Calculated properties

SrAl2HfO6 (R32); DFT (PBEsol); volume per atom 10 A^3/atom
LaTaO₄ (lanthanum orthotantalate) (P2/c); r2SCAN meta-GGA; electron effective mass 1.63 mₑ
Cd2Mg2S3Te (Pmmm), at 8 GPa; AM05; DOS near E_F (about ±0.2 eV) 0.075 states/eV per atom
ZnSe (zinc(II) selenide); PBEsol+D3(BJ); volume per atom 22 A^3/atom; vs measured: volume = 22.76 Å³/atom (diffraction)